DFT results

compound & symmetry & case & method & result & experiment \\
\hline
hexagonal HfPdZn$_4$ & P6/mmm, No. 191 & - & DFT-PBEsol & volume 14.9 Å³ per atom & - \\
tetragonal BaMg$_2$Cu$_2$ & I4/mmm, No. 139 & [001] axis strained uniaxially by +1.5% & DFT-HSE06 & density of states within about 0.2 eV of the Fermi level 0.461 states/eV per atom; uniaxial stress, positive in tension 0.438 GPa & - \\
trigonal CuIn$_2$SnBi & P3m1, No. 156 & - & DFT-PBEsol & volume 25.0 Å³ per atom & - \\
rhombohedral TaNSe & R-3m, No. 166 & - & optPBE-vdW & energy of formation -1.02 eV per atom & - \\
Ti5HfSb2 & P-4m2 & - & DFT-HSE06 & volume 18.1 Å³ per atom & - \\
trigonal Ru$_4$S$_3$OCl$_4$ & P3m1, No. 156 & - & r²SCAN+rVV10 & net moment 0.20 μB per atom & - \\
rhombohedral barium lead oxide (BaPbO$_3$) & R-3, No. 148 & - & DFT-r2SCAN & lowest optical phonon at the zone centre (negative if imaginary) 93.15 cm⁻¹; mean electronic relative permittivity 4.477; long-wavelength refractive index (mean over directions) 2.116; birefringence (extraordinary less ordinary index) -0.171 & - \\
orthorhombic Li$_3$HF$_2$ & Immm, No. 71 & - & SevenNet-0 (machine-learned potential) & volume 8.3 Å³ per atom & - \\
cubic aluminium nitride (AlN) & Fm-3m, No. 225 & [111] axis strained uniaxially by -1.6% & DFT-r2SCAN & computed smallest direct gap 6.650 eV & AlN (F-43m): smallest direct gap = 5.93 eV (film, spectroscopic ellipsometry) \\
tetragonal Zn$_4$SeS$_2$Te & I-4, No. 82 & +1% (100) biaxial strain & DFT-PBEsol & energy relative to the unstrained cell 1.099 meV/atom; mean in-plane stress, positive in tension 0.795 GPa & - \\
hexagonal AuCuGa$_2$O$_4$ & P-6m2, No. 187 & - & DFT-HSE06 & lowest optical phonon at the zone centre (negative if imaginary) 50.56 cm⁻¹ & - \\
triclinic ordered Ag$_2$Sn$_{0.75}$Ge$_{0.25}$ & P1, No. 1 & - & SevenNet-l3i5 (machine-learned potential) & transverse speed of sound in a polycrystal 0.858 km/s; elastic Debye temperature 107.3 K & - \\